| Compound | Symmetry | Case | lab value | Functional | Remark | Result |
|---|---|---|---|---|---|---|
| Mo4IrPt3 | Pmm2 | -1.5% biaxial strain in the (001) plane | - | DFT-LDA | - | density of states within about 0.2 eV of the Fermi energy 0.563 states/eV per atom; mean in-plane stress σ_∥ (positive = tensile) -10.76 GPa |
| Sc1 Tl1 Zn1 | P63/mmc | - | - | r2SCAN+D3(BJ)-ATM | - | density of states within about 0.2 eV of the Fermi energy 0.634 states/eV per atom |
| MoP | P-6m2 | +1.6% uniaxial strain along [11-20] | - | LDA+SOC | - | density of states within about 0.2 eV of the Fermi energy 0.428 states/eV per atom; average Fermi velocity 5.748 10⁵ m/s |
| Heusler MnPd2Sb | Fm-3m | uniaxially strained by -0.8% along [001] | unstrained MnPd2Sb (Fm-3m): ordered moment 4.4 μB (for Mn, magnetic and neutron diffraction study) | DFT (PBEsol) | - | density of states within about 0.2 eV of the Fermi energy 0.430 states/eV per atom; average Fermi velocity 5.381 10⁵ m/s; near-E_F spin polarization -15.23 %; maximum local spin moment 3.929 Bohr magnetons; E_strained − E_unstrained -0.109 meV per atom; longitudinal stress in uniaxial tension (+) or compression (−) 0.177 GPa |
| InAlTe3 | P63/mmc | - | - | r2SCAN meta-GGA | doubtful | density of states within about 0.2 eV of the Fermi energy 0.058 states/eV per atom |
| TaNbCN | P3m1 | +1.5% uniaxial strain along [0001], other dimensions held | - | DFT (PBEsol) | - | density of states within about 0.2 eV of the Fermi energy 0.595 states/eV per atom; average Fermi velocity 3.728 10⁵ m/s; E_strained − E_unstrained 3.797 meV per atom; longitudinal stress in uniaxial tension (+) or compression (−) 6.379 GPa |
| Cd1 Li2 Pb1 | Fm-3m | - | - | DFT-LDA | - | density of states within about 0.2 eV of the Fermi energy 0.304 states/eV per atom; average Fermi velocity 10.99 10⁵ m/s; isotropic shear modulus μ (Hill approximation) 25.28 GPa; aggregate Young's modulus Y (VRH) 64.09 GPa; C11 61.01 GPa; C12 38.42 GPa |
| Hf1 Si4 Ti3 | Pm | +3% strain along [010], no Poisson relaxation | - | revPBE | - | density of states within about 0.2 eV of the Fermi energy 0.315 states/eV per atom; E_strained − E_unstrained 10.45 meV per atom; longitudinal stress in uniaxial tension (+) or compression (−) 6.787 GPa |
| Co1 Fe1 Pd1 Pt1 | Pmmm | cell parameters taken from FeCoPtNi | - | DFT (PBEsol) | - | density of states within about 0.2 eV of the Fermi energy 0.648 states/eV per atom; average Fermi velocity 4.262 10⁵ m/s; near-E_F spin polarization -31.90 %; maximum local spin moment 2.853 Bohr magnetons |
| B2 AlRu | Pm-3m | - | - | DFT (PBEsol) | - | density of states within about 0.2 eV of the Fermi energy 0.773 states/eV per atom; average Fermi velocity 5.696 10⁵ m/s |
| Al2 Ge2 La1 Na1 | Pmm2 | - | - | r2SCAN meta-GGA | - | density of states within about 0.2 eV of the Fermi energy 0.342 states/eV per atom |
| Ni2Cu3 | R-3m | - | - | AM05 | - | density of states within about 0.2 eV of the Fermi energy 0.683 states/eV per atom; near-E_F spin polarization -11.14 % |
| Co1 Ni1 Si6 V1 | I4mm | (001)-plane biaxial strain: +1% | - | revTPSS | - | density of states within about 0.2 eV of the Fermi energy 0.327 states/eV per atom |
| C3 Ge3 Sn2 | P3m1 | +3.6% strain along [0001], no Poisson relaxation | - | DFT-LDA | - | density of states within about 0.2 eV of the Fermi energy 0.325 states/eV per atom |
| chromium gallium carbide MAX phase | - | +3% strain along [1-100], no Poisson relaxation | - | DFT (PBEsol) | - | density of states within about 0.2 eV of the Fermi energy 0.915 states/eV per atom; longitudinal stress in uniaxial tension (+) or compression (−) 9.429 GPa |
| Ir2 Pt1 Si4 Ti1 | Pm | uniaxially strained by -3% along [010] | - | r2SCAN meta-GGA | - | density of states within about 0.2 eV of the Fermi energy 0.445 states/eV per atom; E_strained − E_unstrained 3.296 meV per atom; longitudinal stress in uniaxial tension (+) or compression (−) -1.994 GPa |
| SnGe | P63/mmc | - | - | DFT-LDA | - | density of states within about 0.2 eV of the Fermi energy 0.515 states/eV per atom; average Fermi velocity 9.786 10⁵ m/s |
| Pt4GeSi | C2/m | - | - | WC | - | density of states within about 0.2 eV of the Fermi energy 0.249 states/eV per atom |
| C2 Cd2 Re1 | Imm2 | - | - | DFT (PBEsol) | - | density of states within about 0.2 eV of the Fermi energy 0.390 states/eV per atom |
| B2 AlCo | Pm-3m | - | - | DFT (PBE) | doubtful | density of states within about 0.2 eV of the Fermi energy 0.447 states/eV per atom |
| Fe2 Si2 Zr1 | I4/mmm | (001)-plane biaxial strain: +1.2% | - | r2SCAN meta-GGA | - | density of states within about 0.2 eV of the Fermi energy 0.579 states/eV per atom |
| Se4 Sn1 Ta1 | P-6m2 | - | - | rev-vdW-DF2 | - | density of states within about 0.2 eV of the Fermi energy 0.583 states/eV per atom |
| GaSb | P4/mmm | on the lattice of AlSb | - | r2SCAN meta-GGA | - | density of states within about 0.2 eV of the Fermi energy 0.507 states/eV per atom; average Fermi velocity 13.15 10⁵ m/s |
| B1 indium(III) nitride | - | (001)-plane biaxial strain: -2.25% | - | DFT (PBE) | - | density of states within about 0.2 eV of the Fermi energy 0.017 states/eV per atom; E_strained − E_unstrained 11.76 meV per atom; mean in-plane stress σ_∥ (positive = tensile) -6.741 GPa |